Calculated properties

monoclinic HfSSe (P21/m, monoclinic), two-dimensional (2D) nanosheet, 1 monolayer / HSEsol / computed E_g^dir 1.468 eV
tetragonal AgRbI2 (I-4m2, tetragonal), (100) surface plane, slab thickness = 6.7 Å / r2SCAN (remark: doubtful: the cell's symmetry or starting geometry may have kept it from a lower structure) / ionization energy 4.76 eV
NaBa4B3N6 (Im-3m) / r2SCAN / a 7.913 Å; vs observed: a = 7.917 Å (X-ray diffraction)
AgCu3, (110) film, about 8 Å thick ({100} on the underlying cubic axes), with Pt for the outermost Ag / rev-vdW-DF2 (remark: doubtful) / DOS near E_F (about ±0.2 eV) 0.301 states/eV per atom
HfPtPdCu (I-4m2), (100) surface, 7.9 Å film / r²SCAN+SOC / DOS near E_F (about ±0.2 eV) 0.760 states/eV per atom
La3Mn2N5 (Immm) / PBEsol (remark: not the ground state) / softest optical mode frequency at q = 0 (negative if unstable) 93.61 1/cm
VWRu6 (P-6m2), neutral W-on-Ru antisite (site 2 of 2), 24-atom cell / r²SCAN+SOC / DOS near E_F (about ±0.4 eV) 0.952 states/eV per atom
tetragonal STO (I4/mcm, tetragonal), Ti-site Cu, substitution level 1/8 / HSE06 (remark: doubtful: it includes the strain energy of another functional's geometry) / ΔE_sub 11.62 eV
TaNb2 (Cmmm), (010) surface, 20.8 Å film / r2SCAN / DOS near E_F (about ±0.2 eV) 1.367 states/eV per atom
monazite-type lanthanum vanadate / HSE06 / a 6.710 Å / cell length b 7.282 Å / lattice parameter c 8.393 Å / β angle of the conventional unit cell 125.6 °; vs observed: b = 7.276, c = 6.717 Å (monoclinic monazite, 300 K, P21/n setting, powder XRD, on the paper's own axes)
rhombohedral LaSrAsS (R3m, rhombohedral) / MACE-MPA-0+D3(BJ) (machine-learned potential) / mean atomic volume 28.0 Å^3/atom
C15 Co2Nb, Nb-site Cd, substitution level 1/8 / r2SCAN (remark: doubtful: the cells may be in different spin or electronic states, so their differences needn't come from the stated change) / ΔE_sub -1.56 eV
V2Mn3Al (P4/mmm) / MACE-MPA-0 (machine-learned potential) / mean atomic volume 12.3 Å^3/atom
rhombohedral ZrSrPI (R3m, rhombohedral), (11-20) surface plane, slab thickness = 8.1 Å / HSE12s (remark: doubtful: this k-mesh is coarse for a metal) / ionization energy 2.33 eV
rhombohedral BiPd2Sr (R-3m, rhombohedral), neutral Pd self-interstitial, 32-atom simulation cell / PBEsol / DOS near E_F (about ±0.4 eV) 0.455 states/eV per atom
monoclinic Li2KCs3Sb2 (Pm, monoclinic) / HSE06 / ΔE_f -0.53 eV/atom
orthorhombic Pt8Cr2V (Immm, orthorhombic), (001) surface plane, slab thickness = 11.5 Å / MACE-MPA-0 (machine-learned potential) / surface energy 1.83 J/m²
Zr4InGeN2 (P-6m2), neutral N vacancy, 32-atom cell / r2SCAN / DOS near E_F (about ±0.4 eV) 0.478 states/eV per atom
trigonal TiSi2NbC4 (P3m1, trigonal), neutral C vacancy (next to 1 Si and 3 Ti), 32-atom simulation cell / r2SCAN / DOS near E_F (about ±0.4 eV) 0.269 states/eV per atom
tetragonal NiRu2Hf3 (P4/mmm, tetragonal) / HSE06 / computed E_gap 0.00 eV
orthorhombic HfPd5CoGe4 (Amm2, orthorhombic) / WC (remark: doubtful: it includes the strain energy of another functional's geometry) / mixing energy relative to Co6HfGe4 and Pd6HfGe4 in the P-6m2 structure 14.94 meV/atom
orthorhombic ZnCu5Pt2 (Pbam, orthorhombic) / HSE12s / DOS near E_F (about ±0.4 eV) 0.162 states/eV per atom
trigonal Sn2Ge2SSe7 (P3m1, trigonal), neutral Ge-on-Se antisite (site 1 of 7), 36-atom cell, chemical potentials of the pure elements / PBEsol+D3(BJ) (remark: doubtful: it includes the strain energy of another functional's geometry) / E_f 0.39 eV
cubic InIrZrMg (F-43m, cubic), (110) surface plane, slab thickness = 6.9 Å / r2SCAN / electron work function 3.91 eV